Simulation summary

crystal; space group; case; functional; remark; calculated energy band gap [eV]; experiment
Mg2ScPb; P4/mmm; on the lattice of Mg2ScSn; r2SCAN+SOC; -; 0.00; -
Sr₄B₂O₆BrCl; P3m1, No. 156; on the lattice of Ba4B2O6BrCl; DD-r2SCANH; -; 6.50; -
HfTi₂Fe₂OsAl₆; Cm, No. 8; -; r2SCAN; -; 0.62; -
Ca₂Au₂CoNiP₄; C222, No. 21; -; r2SCAN+rVV10; -; 0.00; -
Ga₂Al₂P₃Sb; R3m, No. 160; +6.75% shear strain between [0001] and [1-100]; HSE06; -; 0.82; -
Cu₂NiCo; P4/mmm, No. 123; -; LDA; -; 0.00; -
Al2S3; Imm2; -; HSE06; -; 3.07; Al2S3 (wurtzite): band gap 4.1 eV (298 K)
Al4N3P; Cm; +0.75% shear strain between [010] and [100]; HSE06; -; 1.20; -
Al2SeSBr2; P-1; -; rVV10; doubtful: it relaxed to a cell whose proportions differ from the given one's by over 8%; 2.97; -
K4SeSO6; P3m1; -; RS-DDH; -; 7.77; -
Mg₃CdSSeTe₂; Cm, No. 8; at 4 GPa; HSE06; -; 2.53; -
MgCdSSe; Pmm2, No. 25; +1.6% biaxial strain in the (010) plane, other dimensions held; PBEsol; -; 1.53; -
Au₂TiAl; Fm3̄m, No. 225; on the lattice of Zr2TiAl; PBEsol; -; 0.00; -
Sc6Cu4AlIn; I4/mmm; -; LDA (VWN); -; 0.00; -
InNiBi; F-43m; on the lattice of InNiSb; r2SCAN; -; 0.00; -
wurtzite cadmium sulfide; P6₃mc, No. 186; +1.5% biaxial strain in the (0001) plane; PBEsol+D3; -; 1.30; unstrained CdS (P63mc): band gap 2.5 eV
CuHg₂ScSe₄; I4̄, No. 82; on the lattice of CuHg2AlSe4; GW (G₀W₀@r2SCAN); -; 1.26; -
ordered Si₀.₅Ge₀.₁₂₅Sn₀.₃₇₅; Cm, No. 8; -3% uniaxial strain along [100]; r2SCAN; doubtful: the gap is so narrow that the bands may be crossed or inverted; 0.06; -
MgCd₂HgTe₄; Pm, No. 6; -; PBEsol+SOC; -; 0.18; -
K₂MgSiS₄; I4̄2m, No. 121; -; PBEsol; -; 3.58; -
ScRhPtIn; I-4m2; -; vdW-DF-cx; -; 0.00; -
Ti2Rh2Co3Ni; Fmmm; -1.2% uniaxial strain along [001]; mBEEF; -; 0.00; -
Cu₂HgGeSe₂Te₂; Fmm2, No. 42; +0.8% biaxial strain in the (010) plane; r2SCAN; -; 0.00; -
delafossite PdCoO₂; R3̄m, No. 166; +1.5% uniaxial strain along [0001]; WC; -; 0.00; unstrained PdCoO2 (R-3m): band gap 0 eV (a metal, no gap)
Sr₂TaNbO₇; Cm, No. 8; -3% biaxial strain in the (001) plane; B1WC; -; 5.69; -
MnGa₄; Im3̄m, No. 229; +2% biaxial strain in the (111) plane; PBEsol; -; 0.00; unstrained MnGa4 (Im-3m): band gap 0 eV (a metal, no gap)
Cs₂RbAsF₆; Fm3̄m, No. 225; -; DD-RSH-CAM; -; 8.39; -
In₃NAs₂; P3m1, No. 156; +2% biaxial strain in the (10-10) plane, other dimensions held; HSE06; -; 0.00; -
GaAl₃As₃Sb; Pmm2, No. 25; -; M11; -; 5.75; -
B20 RuGe; P213; -; HSE06; -; 0.62; band gap 0.15 eV (B20 cubic, ceramic, electrical resistivity)
Sr₂YScAg₄Zn₂; C222, No. 21; -; LDA; -; 0.00; -
Hf₂S (dihafnium sulfide); P6₃/mmc, No. 194; -1.2% uniaxial strain along [11-20]; HSE06; -; 0.00; -